DFT results

CuAuGa₂Se₄ (I4̄, #82); r2SCAN meta-GGA; calculated band gap: 0.2 eV
SbNbS₄ (P6̄m2, #187), (0001)-plane biaxial strain: -1%; MS2; calculated band gap: 0.0 eV
TaSiC₂ (Pmm2, #25); r2SCAN meta-GGA; calculated band gap: 0.0 eV
TiPI (P3m1), on the lattice of ZrPI; vdW-DF2; calculated band gap: 1.0 eV
Sc₂BN₃ (I4/mmm, #139); WC; calculated band gap: 0.0 eV
tetragonal BaTiO₃ (P4mm, #99), uniaxial strain ∥ [001]: +1.2%; DFT (PBE); calculated band gap: 1.8 eV; vs experimental value: unstrained BaTiO3 (P4mm): band gap 3.1 eV (powder, diffuse reflectance)
LaTaO₄ (Cmc2₁, #36); r2SCAN meta-GGA; calculated band gap: 3.9 eV
orthorhombic GeSe, -3% biaxial strain in (100), no Poisson relaxation; rev-vdW-DF2 (remark: doubtful: the gap is so narrow that the bands may be crossed or inverted); calculated band gap: 0.0 eV; vs experimental value: unstrained GeSe (Pnma): band gap 1.0 eV (single crystal, optical absorption)
NiZnN₂Cl₂ (Amm2, #38), under 6 GPa; DFT (PBE); calculated band gap: 0.0 eV
Mg₂CdSnO₄ (Pm, #6), under 2 GPa; HSE06@PBE; calculated band gap: 1.2 eV
HfMoN (Pmn2₁, #31); DFT (PBE); calculated band gap: 0.0 eV
W₃MoSe₅Te₃ (P3m1, #156), strained +1.5% in shear between [112̄0] and [0001]; HSE06@PBE; calculated band gap: 1.1 eV
Cd₂SSe (P4̄m2, #115), (001)-plane biaxial strain: +3%; BLYP; calculated band gap: 0.6 eV
InTe, sheet; HSE06 hybrid DFT; calculated band gap: 2.4 eV
KCl; GW (G₀W₀@PBE); calculated band gap: 8.0 eV; vs experimental value: band gap 8.4 eV (rocksalt)
Ge8SSe7 (Cm); HSE06@PBE; calculated band gap: 1.2 eV
monoclinic Cu₂SnS₃, +2.4% biaxial strain in (001), no Poisson relaxation; r²SCAN+D3(BJ); calculated band gap: 0.0 eV
Ga₄TeSe₂S (P3m1, #156), P3m1 chemical order, 25% hetero-pairs; r²SCAN+D3(BJ); calculated band gap: 1.0 eV
InGaO₃ (R3c, #161), uniaxial strain ∥ [112̄0]: +1.6%; HSE06@PBE; calculated band gap: 3.3 eV; vs experimental value: unstrained InGaO3 (β-Ga2O3 type, C2/m): band gap 3.3 eV (approximate)
19H-SiC, (0001)-plane biaxial strain: +1.2%; HSE06@PBE; calculated band gap: 2.8 eV; vs experimental value: unstrained SiC (α, P63mc): band gap 3.0 eV (300 K)
CrN (I4/mmm, #139), +1% biaxial strain in (001), no Poisson relaxation; DFT (PBEsol); calculated band gap: 0.0 eV
AlTaO₄ (Cmmm, #65); HSE06@PBE; calculated band gap: 3.7 eV
Cd₃ZnS₄ (P3m1, #156), +2.4% biaxial strain in (0001), no Poisson relaxation; HSE06@PBE; calculated band gap: 2.3 eV
GeSiN₂O (P2₁, #4), uniaxial strain ∥ [010]: -2%; DFT (PBEsol); calculated band gap: 3.7 eV